Computed values

GGA-PBE gives C(N) (site 1 of 2) in beta-Si3N4 (space group P63/m) (1-in-16 replacement) a unit-cell parameter a of 7.700 Å, a c of 2.943 Å, an average bond length at the dopant site (3 nearest neighbors) of 1.811 Å and a relative change in mean atomic volume of 1.323 %.
GGA-PBE gives NaMnAs (space group P4/nmm) a unit-cell parameter a of 4.106 Å and a c of 7.099 Å. Experiment gives NaMnAs (P4/nmm) a = 4.199 Å (powder, 14 K, neutron diffraction).
r2SCAN meta-GGA gives Mn(Fe) in ε-FeSi (space group P213) (6.25% Mn doping) (remark: doubtful: the cells may be in different spin or electronic states, so their differences needn't come from the stated change) a unit-cell parameter a of 4.446 Å, an average bond length at the dopant site (13 nearest neighbors) of 2.562 Å and a relative change in mean atomic volume of 2.827 %.
PBE+D3(BJ) gives Cd(Sb) (next to 2 Se and 4 Te) in BiSb3Se3Te3 (space group P1) (1-in-9 replacement) a unit-cell parameter a of 4.177 Å, a b-axis lattice constant of 7.188 Å, a c of 10.01 Å, an average bond length at the dopant site (6 nearest neighbors) of 3.003 Å and a relative change in mean atomic volume of -1.561 %.
GGA-PBE gives YTaO4 (space group C2/m) a unit-cell parameter a of 13.58 Å, a b-axis lattice constant of 3.995 Å, a c of 7.171 Å and a β (conventional cell) of 106.6 deg.
r2SCAN meta-GGA predicts that SiGe5C6 (space group P31m) has a unit-cell parameter a of 5.537 Å and a c of 5.262 Å.
rev-vdW-DF2 predicts that ZrPtS2Te2 (space group Pm) has a unit-cell parameter a of 6.164 Å, a b-axis lattice constant of 3.774 Å and a c of 6.171 Å.
DFT-LDA gives ScIn3Te4 (space group I-42m) a unit-cell parameter a of 8.217 Å, a c of 6.896 Å, a D_calc of 6.418 g/cc, a mean nearest-neighbour (NN) spacing of 2.944 Å and a smallest interatomic separation of 2.774 Å.